First-principles data

When a (0 0 1)-oriented surface of tetragonal WSi₂ (space group No. 139) (3.9 Å film) is calculated with DFT (LDA), the average DOS within approximately ±0.2 eV of the Fermi level is 1.135 states/eV per atom.

When the neutral V_O defect (site 1 of 8) in Mg₂GaAl₃O₈ (space group No. 8) (28-atom cell) is calculated with PBE0@PBE (remark: doubtful), the calculated widest DOS gap near the Fermi level EF is 2.846 eV.

We ran SevenNet-0 (machine-learned potential) on Ti₂Si₃C₅ (space group No. 156) and found that its E_form is -0.3 eV/atom.

We ran rSCAN on tetragonal SrTiO₃ (space group No. 140) and found that its calculated energy gap is 2.3 eV. In the lab, it shows a band gap of 3.26 eV (perovskite, single crystal, 3 K, optical absorption).

We ran DFT (LDA) on a (11-20)-oriented surface of ordered In₀.₅Al₀.₅Bi (space group No. 166) (8.5 Å film) and found that its work function is 4.5 eV.

We ran DFT-PBEsol on the (0001) surface of C40 TaSi2 (space group P6422) (10.9 Å film) and found that its mean NN distance is 2.576 Å, its height difference between the highest and lowest nuclei in the film is 8.926 Å and its shortest nearest-neighbor distance is 2.523 Å.

We ran DFT (LDA) on the neutral Seᵢ defect in ordered InSe₀.₅S₀.₅ (space group No. 187) (under +0.8% of biaxial strain in the (0001) plane, 32-atom cell) and found that its calculated widest DOS gap near the Fermi level EF is 0.243 eV and its calculated gap between the highest occupied and lowest unoccupied levels is 0.243 eV.

We ran DFT-r2SCAN on the (010) surface of HfZrSe4 (space group P21/m) (4.0 Å film) and found that its VBM depth below vacuum is 6.2 eV.